Calculated properties

Formula, Space group, System, Functional, Calculated lowest direct bandgap [eV], expt.
CuBiSCl₂, "Cmcm, no. 63", uniaxial [100] strain of -2%, PBE+D3(BJ), 0.796, "unstrained CuBiSCl2 (orthorhombic Cmcm): band gap = 1.25 eV (powder, UV-vis-NIR diffuse reflectance)"
ZnO, F-43m, -, LDA, 0.641, band gap = 3.27 eV (zinc blende)
2H-GaS, -, +1.6% isotropic strain within the (0001) plane, PBE, 1.266, unstrained GaS (P63/mmc): smallest direct gap = 2.92 eV (modulated reflectance at room temperature)
InB₃N₄, "P-43m, no. 215", -, GFN1-xTB (tight binding), 3.892, -